| compound | symmetry | system | theory | result | measured |
|---|---|---|---|---|---|
| NiAgPCl | R3m, No. 160 | - | PBEsol | calculated density 5.925 g/cc; average nearest-neighbor distance ⟨d_NN⟩ 2.325 Å; lattice parameter along the a axis 3.199 Å; cell parameter along the c axis 22.11 Å; average of the 6 shortest interatomic distances from the Cl site 2.673 Å | - |
| Pb2ZrSnO6 (lead zirconium tin oxide) | P4/mmm, No. 123 | - | PBE | calculated density 8.347 g/cc; average nearest-neighbor distance ⟨d_NN⟩ 2.241 Å; lattice parameter along the a axis 5.857 Å; cell parameter along the c axis 4.178 Å; average of the 6 shortest interatomic distances from the Sn site 2.068 Å | - |
| ZnBi2TiO6 | Amm2 | - | PBE | calculated density 6.697 g/cc; average nearest-neighbor distance ⟨d_NN⟩ 1.937 Å; lattice parameter along the a axis 7.241 Å; b-axis length 6.141 Å; cell parameter along the c axis 6.995 Å; smallest separation between any bismuth atom and another atom 2.158 Å | - |
| aluminum nitride (AlN) | F-43m, No. 216 | -0.8% (001) biaxial strain | PBEsol | calculated density 3.270 g/cc; average nearest-neighbor distance ⟨d_NN⟩ 1.891 Å; shortest N–neighbor distance in the first coordination shell 1.891 Å; longest N–neighbour distance in the first coordination sphere 1.891 Å; ε_⊥ (normal to the (001) plane) 0.865 % | unstrained AlN (wurtzite, P63mc): density = 3.25 g/cm³ (300 K) |
| wurtzite InP | P63mc | - | PBE | calculated density 4.578 g/cc; average nearest-neighbor distance ⟨d_NN⟩ 2.578 Å; lattice parameter along the a axis 4.207 Å; cell parameter along the c axis 6.901 Å; average of the 4 shortest interatomic distances from the P site 2.580 Å | InP (F-43m): density = 4.787 g/cm³ (300 K); InP (P63mc): a = 4.142, c = 6.801 Å (nanostructure, X-ray diffraction) |
| TiWS2Te2 | P-6m2, No. 187 | - | rVV10 | calculated density 6.786 g/cc; average nearest-neighbor distance ⟨d_NN⟩ 2.637 Å; lattice parameter along the a axis 3.360 Å; cell parameter along the c axis 13.79 Å; average of the 6 shortest interatomic distances from the Ti site 2.799 Å | - |
| Sn2NbS3Se3 | P3m1, No. 156 | - | PBE+D3(BJ) | calculated density 5.468 g/cc; average nearest-neighbor distance ⟨d_NN⟩ 2.604 Å; lattice parameter along the a axis 3.626 Å; cell parameter along the c axis 17.69 Å; average of the 6 shortest interatomic distances from the Nb site 2.631 Å | - |
| LiH | Fm-3m | +3% uniaxial strain along [110] | PBE | calculated density 0.805 g/cc; average nearest-neighbor distance ⟨d_NN⟩ 1.989 Å; shortest H–neighbor distance in the first coordination shell 1.989 Å; longest H–neighbour distance in the first coordination sphere 2.030 Å; average transverse strain -0.195 % | unstrained LiH (rock-salt, Fm-3m): density = 0.77 g/cm³ |
| tiemannite (mercuric selenide) | - | - | PBEsol | calculated density 8.021 g/cc; average nearest-neighbor distance ⟨d_NN⟩ 2.659 Å; lattice parameter along the a axis 6.140 Å; average of the 4 shortest interatomic distances from the Hg site 2.659 Å | density = 8.21 g/cm³ (cubic, 298 K), a = 6.072 Å (diffraction) |
| intermetallic AuPdSn2 | P-3m1, No. 164 | - | PBEsol | calculated density 10.73 g/cc; average nearest-neighbor distance ⟨d_NN⟩ 2.749 Å; lattice parameter along the a axis 4.165 Å; cell parameter along the c axis 5.569 Å; average of the 8 shortest interatomic distances from the Pd site 2.749 Å | - |
| dibarium silicide (Ba2Si) | Fm-3m, No. 225 | - | r2SCAN | calculated density 3.894 g/cc; average nearest-neighbor distance ⟨d_NN⟩ 3.474 Å; lattice parameter along the a axis 8.023 Å; average of the 4 shortest interatomic distances from the Ba site 3.474 Å | - |
| PbSrSi2O6 | P4/mmm, No. 123 | - | PBE | calculated density 7.194 g/cc; average nearest-neighbor distance ⟨d_NN⟩ 2.008 Å; lattice parameter along the a axis 3.720 Å; cell parameter along the c axis 7.458 Å; average of the 6 shortest interatomic distances from the Si site 1.861 Å | - |
| ordered In0.5Ga0.5O | P-6m2, No. 187 | - | PBE+D3(BJ) | calculated density 6.041 g/cc; average nearest-neighbor distance ⟨d_NN⟩ 2.049 Å; lattice parameter along the a axis 3.308 Å; cell parameter along the c axis 12.56 Å; average of the 3 shortest interatomic distances from the O site 2.049 Å | - |
| Nb4As3P | P1 | P1 order with 50% unlike pairs | r2SCAN | calculated density 7.581 g/cc; average nearest-neighbor distance ⟨d_NN⟩ 2.584 Å; lattice parameter along the a axis 6.328 Å; b-axis length 6.855 Å; cell parameter along the c axis 7.666 Å | - |
| ordered Ga0.5In0.5N | P-4m2, No. 115 | - | PBEsol | calculated density 6.627 g/cc; average nearest-neighbor distance ⟨d_NN⟩ 2.014 Å; lattice parameter along the a axis 3.337 Å; cell parameter along the c axis 4.785 Å; average of the 4 shortest interatomic distances from the In site 2.140 Å | - |
| intermetallic FeGa13 | C2/m, No. 12 | - | PBEsol | calculated density 6.725 g/cc; average nearest-neighbor distance ⟨d_NN⟩ 2.597 Å; lattice parameter along the a axis 9.916 Å; b-axis length 7.381 Å; cell parameter along the c axis 6.876 Å; conventional-cell β 109.2 degrees | - |
| ordered CdSe0.5Te0.5 | P4/mmm, No. 123 | - | PBEsol | calculated density 7.210 g/cc; average nearest-neighbor distance ⟨d_NN⟩ 2.913 Å; lattice parameter along the a axis 4.119 Å; cell parameter along the c axis 5.855 Å; average of the 6 shortest interatomic distances from the Cd site 2.918 Å | - |
| Nb3TiO8 (niobium titanium oxide) | C222, No. 21 | - | PBEsol | calculated density 5.446 g/cc; average nearest-neighbor distance ⟨d_NN⟩ 1.981 Å; lattice parameter along the a axis 5.618 Å; b-axis length 8.779 Å; cell parameter along the c axis 5.620 Å; average of the 6 shortest interatomic distances from the Ti site 2.000 Å | - |
| GeHf2O6 | C2, No. 5 | - | PBE | calculated density 4.591 g/cc; average nearest-neighbor distance ⟨d_NN⟩ 1.841 Å; lattice parameter along the a axis 9.878 Å; b-axis length 6.028 Å; cell parameter along the c axis 6.390 Å; conventional-cell β 92.20 degrees | - |
| scandium aluminate (ScAlO3) | R3, No. 146 | R3 configuration, 50% heteroatomic pairs | PBEsol | calculated density 3.963 g/cc; average nearest-neighbor distance ⟨d_NN⟩ 1.931 Å; lattice parameter along the a axis 5.057 Å; cell parameter along the c axis 27.23 Å | ScAlO3 (perovskite, Pnma): density = 4.28 g/cm³ |
| zinc blende cadmium selenide | F-43m, No. 216 | +2% (001) biaxial strain | PBEsol | calculated density 5.576 g/cc; average nearest-neighbor distance ⟨d_NN⟩ 2.647 Å; shortest Se–neighbor distance in the first coordination shell 2.647 Å; longest Se–neighbour distance in the first coordination sphere 2.647 Å; ε_⊥ (normal to the (001) plane) -2.952 % | unstrained CdSe (zincblende, F-43m): density = 5.655 g/cm³ (300 K) |
| SiC | P-6m2 | - | PBE+D3(BJ) | calculated density 3.757 g/cc; average nearest-neighbor distance ⟨d_NN⟩ 2.074 Å; lattice parameter along the a axis 2.829 Å; cell parameter along the c axis 2.556 Å; smallest separation between any silicon atom and another atom 2.074 Å | SiC (phase not stated): density = 3.22 g/cm³ (298 K) |
| ordered SnS0.5Se0.5 | R-3m, No. 166 | - | r2SCAN | calculated density 5.598 g/cc; average nearest-neighbor distance ⟨d_NN⟩ 2.937 Å; lattice parameter along the a axis 4.184 Å; cell parameter along the c axis 20.45 Å; average of the 6 shortest interatomic distances from the Sn site 2.957 Å | - |
| Cd2ZnO3 | Imm2 | - | r2SCAN | calculated density 6.404 g/cc; average nearest-neighbor distance ⟨d_NN⟩ 2.045 Å; lattice parameter along the a axis 3.421 Å; b-axis length 10.41 Å; cell parameter along the c axis 4.923 Å; average of the 4 shortest interatomic distances from the O site 2.123 Å | - |